[PBEsol] tetragonal Pb₂HfSnO₆ (P4/mmm, #123): lattice parameter a = 4.103 Å, lattice parameter c = 8.133 Å, volumetric mass density = 9.793 g/cm³, average nearest-neighbor distance = 2.207 Å
[PBEsol+D3] BSb3As4 (Amm2): average DOS within approximately ±0.2 eV of the Fermi level = 0.323 states/eV per atom
[LDA] hexagonal TaWCo₆ (P6̄m2, #187) (remark: doubtful: it includes the strain energy of another functional's geometry): formation energy = -0.27 eV per atom
[PBE+D4] Sb2Te3, sheet, -2% biaxial strain in its plane: frequency of the lowest Γ-point optical mode (negative values denote imaginary frequencies) = 48.76 cm-1
[PET-OMAD-S (machine-learned potential)] AlWN2 (P-6m2) (remark: without LO-TO splitting): highest optical phonon frequency at Γ = 704 cm-1
[r2SCAN] LaLuAl2O6 (P-3m1), at 12 GPa: calculated smallest direct gap = 4.620 eV
[LDA] orthorhombic Hg₂Zn₃SeTe₄ (Imm2, #44), (001) plane strained biaxially by +3%, remaining dimensions unchanged: average nearest-neighbor distance = 2.668 Å, minimum distance from Zn to its nearest neighbors = 2.535 Å, d_max from Zn to its first coordination shell = 2.669 Å
[r2SCAN] Ge3Si2C (I-4m2): calculated E_g = 0.00 eV
[GFN1-xTB (tight binding)] cubic Si₈Ge₇C (F4̄3m, #216), +1% equibiaxial strain in (001): average DOS within approximately ±0.4 eV of the Fermi level = 0.178 states/eV per atom, energy difference ΔE with respect to the unstrained lattice = 1.530 meV atom⁻¹, half-trace of the in-plane stress tensor (compression negative) = 1.151 GPa
[HSE06@PBE] trigonal GeYSb₃Te₇ (P3m1, #156): calculated smallest direct gap = 0.663 eV
[r2SCAN+SOC] SbTaSe4 (Cmmm): average DOS within approximately ±0.2 eV of the Fermi level = 0.208 states/eV per atom
[WC] Mg3O2S (P-3m1) (remark: without LO-TO splitting): highest optical phonon frequency at Γ = 538 cm-1
[PBE] tetragonal TlGaBi₂ (P4/mmm, #123), ε_[100] = -0.8%, uniaxial: volume per atom = 29.6 A^3/atom
[rigid-ion Morse (force field)] orthorhombic BaSrZr₂O₆ (Pmm2, #25) (remark: doubtful): volume per atom = 14.6 A^3/atom
[WC] tetragonal ZrTi₄N₅ (I4/m, #87): calculated E_g = 0.00 eV
[PBEsol] SrLiFeO3 (P2/m): formation energy = -1.99 eV per atom
[r2SCAN] tetragonal Al₅P₃As₂ (I4̄m2, #119), -0.75% equibiaxial strain in (110): lattice parameter a = 3.931 Å, lattice parameter c = 27.55 Å, volumetric mass density = 2.947 g/cm³, average nearest-neighbor distance = 2.395 Å, minimum distance from Al to its nearest neighbors = 2.378 Å, d_max from Al to its first coordination shell = 2.433 Å
[SevenNet-0+D3(BJ) (machine-learned potential)] tetragonal CdSnO₂ (I4mm, #107): volume per atom = 17.9 A^3/atom
[WC] tetragonal Li₄NH (I4₁/a, #88): calculated smallest direct gap = 2.274 eV
[PBEsol] orthorhombic MnCoNi₂B₂ (Fmm2, #42): average DOS within approximately ±0.2 eV of the Fermi level = 0.843 states/eV per atom, spin polarization near the Fermi level = -10.40 %, max. atomic spin moment m_s = 1.773 Bohr magnetons
[SevenNet-l3i5 (machine-learned potential)] tetragonal Sr₂TiNbO₆ (P4/mmm, #123): frequency of the lowest Γ-point optical mode (negative values denote imaginary frequencies) = -71.83 cm-1
[LDA] rhombohedral InSbSe₂Te (R3m, #160): formation energy = -0.28 eV per atom
[rev-vdW-DF2] orthorhombic Ag₂HfMoF₁₂ (Cmmm, #65), external pressure of 6 GPa (remark: doubtful): volume per atom = 13.2 A^3/atom
[PET-OMat-S (machine-learned potential)] hexagonal W₆CdSnSe₆ (P6̄, #174): Voigt–Reuss–Hill shear modulus = 21.32 GPa, aggregate Young's modulus Y (VRH) = 54.87 GPa, elastic stiffness coefficient c11 = 42.54 GPa, elastic stiffness coefficient c12 = 21.40 GPa, elastic stiffness coefficient c13 = 28.32 GPa, elastic stiffness coefficient c33 = 244.9 GPa
[LAK] tetragonal PbSnNb₂O₆ (P4/mmm, #123) (remark: doubtful: it includes the strain energy of another functional's geometry): formation energy = -2.06 eV per atom
[PBEsol] GeSi5N8 (I-4), +4.5% biaxial strain in the (100) plane (remark: doubtful): hole effective mass m_h* harmonically averaged over directions = 1.357 mₑ
[MS2] MoTe₂, two-dimensional structure, biaxial in-plane strain ε = -0.5%: CBM depth below vacuum = 3.71 eV
[PBE] orthorhombic ZrTiGe₂ (Amm2, #38), ε_[100] = -1.5%, uniaxial: d_max from Ge to its first coordination shell = 3.272 Å, average transverse strain = 0.673 %
[MS2] cubic CaTiO₃ (Pm3̄m, #221) (remark: doubtful): hole effective mass m_h* harmonically averaged over directions = 1.157 mₑ
[PBE] cubic Si₃N₄ (I4̄3d, #220), at the lattice parameters of Ge₃N₄: calculated smallest direct gap = 2.479 eV; vs expt.: unstrained Si3N4 (Fd-3m): band gap 4.85 eV (powder, soft X-ray emission and absorption)
[LDA] monoclinic Cd₃ZnSe₄ (Cm, #8): average electron effective mass = 0.05 mₑ
[MACE-MPA-0 (machine-learned potential)] rhombohedral ScInGa₂O₆ (R3, #146): Voigt–Reuss–Hill shear modulus = 72.65 GPa, aggregate Young's modulus Y (VRH) = 191.6 GPa, elastic stiffness coefficient c11 = 295.3 GPa, elastic stiffness coefficient c12 = 144.6 GPa, elastic stiffness coefficient c13 = 109.4 GPa, elastic stiffness coefficient c33 = 273.2 GPa